r2SCAN+U gives monoclinic Ba₂Ni₂ClF₇ in P2₁/m an average volume per atom of 15.5 A^3/atom. Experiment gives it a volume of 15.37 Å³/atom (diffraction).

r2SCAN+rVV10 gives monoclinic HoPaSe₄ in C2/m a DOS effective mass m*_DOS (holes) of 0.79 m₀, a Nv at room temperature of 1.8e+19 cm^-3 and an energy spacing of the two uppermost valence bands of 0.69 eV.

HSE06 predicts that Nd4MnOSe6 in P63mc (remark: 4f levels left out) has a calculated energy band gap of 2.76 eV.

r2SCAN+rVV10 predicts that monoclinic C₁₄H₁₄AgClN₄O₆ in C2/c has a ratio of bulk modulus to shear modulus of 1.86, a longitudinal wave velocity of 4.45 km s⁻¹, a vt of 2.49 km s⁻¹, an average speed of sound of 2.77 km s⁻¹, a Debye temperature θD of 390 K and a minimum lattice contribution to the thermal conductivity of 1.2 W m-1 K-1.

HSE06 predicts that Ni2InSnO6 in R3 has a calculated energy band gap of 0.00 eV.

r2SCAN+rVV10 predicts that Tl2CuCdCl5 in Cmc21 has an average Bader volume per Tl atom of 29.0 Å³, an average Bader volume per Cu atom of 14.9 Å³, an average Bader volume per Cd atom of 16.0 Å³ and an average Bader volume per Cl atom of 28.1 Å³.

r2SCAN gives Sc3Ni2Ru in P4/mmm a Vzz(Ni) of -0.37 ×10²¹ V/m², an EFG asymmetry (Ni) of 0.00, a magnitude of the Ni quadrupole coupling constant of 1.43 MHz, a highest Ni NQR frequency of 0.717 MHz, a Vzz(Ru) of 4.47 ×10²¹ V/m² and an EFG asymmetry (Ru) of 0.00.

r2SCAN gives tetragonal K₃VO₄ in I4̄2m a 11 component of the elastic stiffness tensor in Voigt notation of 53.2 GPa, a 12 component of the elastic stiffness tensor in Voigt notation of 27.7 GPa, a 13 component of the elastic stiffness tensor in Voigt notation of 33.6 GPa, a 33 component of the elastic stiffness tensor in Voigt notation of 44.8 GPa, a 44 component of the elastic stiffness tensor in Voigt notation of 11.3 GPa and a 66 component of the elastic stiffness tensor in Voigt notation of 7.7 GPa.

r2SCAN predicts that tetragonal TiNi₉Sn₂ in P4/mmm has a DOS at EF with SOC of 0.39 per eV per atom.

HSE06 gives triclinic C₁₇H₁₈N₂O₂ in P1̄ a calculated energy band gap of 3.39 eV.

r2SCAN gives tetragonal Pt₈As in I4/mmm a DOS at EF with SOC of 1.00 per eV per atom.

r2SCAN gives tetragonal Ca₂Pt₄Ge₃Bi in P4̄m2 an unscreened Drude plasma energy of 4.95 eV, a smallest principal value of unscreened ħω_p of 3.50 eV, a lowest volume plasmon energy Ep of 14.12 eV, a LSPR quality factor −ε′/ε″ (λ = 633 nm) of 0.68, a solar absorptivity of the opaque material of 37 % and a T_lum (film thickness 10 nm) of 39 %.

r2SCAN+rVV10 predicts that La6Sn2AsSe3 in C2/m has a lanthanum 5d occupation number per atom of 2.0, a DOS-weighted average of E − EF over occupied La 5d states of -2.52 eV, a lanthanum 4f occupation number per atom of 0.2, a DOS-weighted average of E − EF over occupied La 4f states of -1.87 eV, a tin 5s occupation number per atom of 1.3 and a DOS-weighted average of E − EF over occupied Sn 5s states of -6.70 eV.

r2SCAN+rVV10 predicts that CsNaOsCl6 in C2 has a magnetic moment per atom of 0.00 μ_B/atom.

r2SCAN predicts that rhombohedral Cr₄SbSe₈ in R3̄m has a ħω_p of 1.37 eV, a r.m.s. Fermi speed of 1.98 ×10⁵ m/s, a ρ0λ product of 60.6 ×10⁻¹⁶ Ω m², a minimum plasma frequency of 0.89 eV, a maximum plasma frequency of 1.55 eV and a ρ0λ along the best axis of 47.3 ×10⁻¹⁶ Ω m².

r2SCAN+rVV10 predicts that orthorhombic K₂PrBr₅ in Pnma has an average Bader volume per K atom of 21.1 Å³, an average Bader volume per Pr atom of 20.1 Å³ and an average Bader volume per Br atom of 38.0 Å³.